Task: estimate the PET-OMat-S (machine-learned potential) result for ordered TiSi$_{0.5}$Ge$_{0.5}$ in Pmmm, #47.
Answer: ΔH$_f$ -0.5 eV per atom

Q: What does PET-MAD-S 1.6 (machine-learned potential) give for a 2D sheet of TaS$_2$ (biaxial strain ε$_∥$ = -1.5%)?
A: The softest optical mode frequency at q = 0 (negative if unstable) is 202.6 cm-1.

Q: What does r²SCAN give for ordered K$_{1.5}$Na$_{0.5}$WO$_3$ in P$\bar{3}$, #147?
A: The ΔH$_f$ is -1.9 eV per atom.

Task: estimate the mBJ result for Sc$_2$Al$_3$B$_3$N$_8$ in Pm, #6 (at 4 gigapascals).
Answer: directionally averaged hole effective mass (harmonic mean) 1.435 m0

Q: What does optB88-vdW give for ordered W$_{0.5}$Mo$_{0.5}$SeTe in P3m1, #156?
A: The directionally averaged hole effective mass (harmonic mean) is 1.068 m0.

Q: What does GGA-PBEsol give for ordered Mg$_{0.5}$Cd$_{0.25}$Zn$_{0.25}$O in P4/mmm, #123 (ε$_{biax}$ = +2% in the (110) plane, all other strains zero) (remark: doubtful: the gap is so narrow that the bands may be crossed or inverted)?
A: The computed energy band gap is 0.1 eV.

Task: estimate the r²SCAN result for Li$_2$Mn$_3$GaO$_6$ in C2, #5.
Answer: total magnetic moment per atom 0.4 μB per atom

Task: estimate the rVV10 result for InBNP in P$\bar{6}$m2, #187.
Answer: average volume per atom 18 A^3/atom

Q: What does GGA-PBEsol give for ordered Sn$_{0.125}$Ge$_{0.125}$Si$_{0.75}$ in Pm, #6 (-0.75% [010] uniaxial strain)?
A: The longest Ge bond length in the first coordination shell is 2.564 Å and the avg. transverse strain ε$_T$ is 0.165 %.

Q: What does vdW-DF2 give for Zr$_2$CoNiIn in Cmmm, #65 (+0.75% (001) biaxial strain)?
A: The computed energy band gap is 0.0 eV.

Q: What does WC give for a 2D sheet of BiSbSe$_3$ (biaxial strain ε$_∥$ = +4.8%)?
A: The electron affinity is 5.7 eV.

Task: estimate the LDA (VWN) result for GeBi2Sb2S7 in P3m1.
Answer: directionally averaged hole effective mass (harmonic mean) 0.402 m0

Task: estimate the CHGNet 0.3.0 (machine-learned potential) result for NaNO$_2$ in Imm2, #44 (uniaxial ε_[010] = +1.6%, ε$_⊥$ = 0) (remark: doubtful: it relaxed to a cell whose proportions differ from the given one's by over 8%).
Answer: strain energy 0.718 meV per atom and uniaxial normal stress (compression negative) 0.948 GPa

Q: What does r²SCAN give for Ti$_2$TaPd$_3$Ge$_3$ in Amm2, #38 (-1.5% (100) biaxial strain)?
A: The computed energy band gap is 0.0 eV.

Task: estimate the PET-OMat-S (machine-learned potential) result for a 2D sheet of GeSe (uniaxial Δa/a$_0$ = +3% at fixed transverse dimensions, with a the shortest lattice vector).
Answer: strain energy 4.687 meV per atom and 2D uniaxial stress σ (positive in tension) 1.125 N/m

Task: estimate the r²SCAN+D3(BJ) result for TaCl2I2 in Immm.
Answer: average volume per atom 30 A^3/atom

Q: What does TPSS give for a 2D sheet of AuBr?
A: The electron affinity is 3.3 eV.

Q: What does GLLB-SC give for PbSiS4 in I-4, #82?
A: The computed energy band gap is 1.9 eV.

Q: What does GGA-PBE give for CoPdTe$_4$ in P2/m, #10 (ε$_{biax}$ = -2.4% in the (001) plane, all other strains zero)?
A: The computed energy band gap is 0.0 eV.

Q: What does GGA-PBEsol give for BaSi$_2$ in P6/mmm, #191 (-0.5% [1$\bar{1}$00] uniaxial strain)?
A: The density of states within about 0.2 eV of the Fermi energy is 0.562 states/eV per atom, the strain energy is 0.039 meV per atom and the uniaxial normal stress (compression negative) is -0.114 GPa.

Q: What does PBE+D3(BJ) give for W4S3Se5 in Cm (Cm order with 50% unlike pairs)?
A: The average volume per atom is 19 A^3/atom.

Task: estimate the GGA-PBEsol result for NaCoO$_2$ in P$\bar{3}$m1, #164.
Answer: relative energy vs. the R$\bar{3}$m polymorph 49.14 meV per atom

Q: What does PET-OMat-S (machine-learned potential) give for cubic GeTe in Fm-3m?
A: The Voigt–Reuss–Hill shear modulus is 28.86 GPa, the E$_{Hill}$ is 68.22 GPa, the elastic constant C$_{11}$ is 119.1 GPa, the elastic constant C$_{12}$ is -5.89 GPa, the elastic constant C$_{44}$ is 16.19 GPa and the isotropic Poisson ratio (VRH) is 0.182.
As measured, GeTe (R3m) has a shear modulus of 23.4 GPa (ultrasonic pulse-echo time of flight), a Young's modulus of 50.9 GPa (resonant ultrasound spectroscopy at room temperature) and a Poisson's ratio of 0.27 (resonant ultrasound spectroscopy at room temperature).

Q: What does GLLB-SC give for ordered Hf$_{0.5}$Ti$_{0.5}$GeO$_4$ in C2/m, #12 (+2% (010) biaxial strain)?
A: The directionally averaged hole effective mass (harmonic mean) is 2.138 m0.